C<sub>6</sub>H<sub>18</sub>BGaO in #14, 1 GPa by rVV10 → volume 7.8 Å³ per atom [measured: C6H18BGaO (P21/c) at ambient pressure: volume = 9.26 Å³/atom (190 K, diffraction)]
CoNi<sub>2</sub>Ga in #123, -2% isotropic strain within the (001) plane by r2SCAN meta-GGA → volume 11.1 Å³ per atom
La<sub>3</sub>Sb<sub>2</sub>Te in #194 by GGA-PBEsol → volume 33.7 Å³ per atom
Na<sub>2</sub>LiNiH<sub>6</sub> in #225 by r2SCAN meta-GGA → volume 8.7 Å³ per atom
Co<sub>2</sub>Pd<sub>6</sub>Ni in #69, -1.5% isotropic strain within the (001) plane by r2SCAN meta-GGA → volume 13.7 Å³ per atom
tungsten bronze K<sub>2</sub>LaNb<sub>5</sub>O<sub>15</sub> by GGA-PBEsol → volume 13.5 Å³ per atom
LaNb<sub>2</sub>Al<sub>4</sub> in #139 by GGA-PBEsol → volume 18.9 Å³ per atom
beta-lutetium disilicate, 4.5 GPa by HSE06 hybrid DFT → volume 12.3 Å³ per atom [measured: Lu2Si2O7 (C2/m) at ambient pressure: volume = 12.51 Å³/atom (293 K, diffraction)]
Mg<sub>6</sub>Te<sub>5</sub>Se in #12, -1.2% [010] uniaxial strain by SevenNet-l3i5 (machine-learned potential) → volume 25.5 Å³ per atom
LaHgPb in #186 by PET-MAD-S 1.6 (machine-learned potential) (remark: doubtful: it relaxed to a cell whose proportions differ from the given one's by over 8%) → volume 29.2 Å³ per atom
ZrTi5Ga2O2 in Amm2 by r2SCAN meta-GGA → volume 14.0 Å³ per atom
Fe<sub>5</sub>Ga in #123 by PET-OMat-S (machine-learned potential) → volume 11.9 Å³ per atom
Mg<sub>5</sub>AgIn in #123 by rSCAN → volume 21.9 Å³ per atom
PbCdSn<sub>2</sub>Se<sub>4</sub> in #10 by GGA-PBEsol → volume 25.9 Å³ per atom
Gd2S3-type yttrium sesquioxide, -2% [010] uniaxial strain by r2SCAN meta-GGA → volume 12.7 Å³ per atom [measured: unstrained Y2O3 (Ia-3): volume = 14.89 Å³/atom (diffraction)]
Ti<sub>4</sub>SiC<sub>3</sub> MAX phase by PET-OMAD-S (machine-learned potential) → volume 11.3 Å³ per atom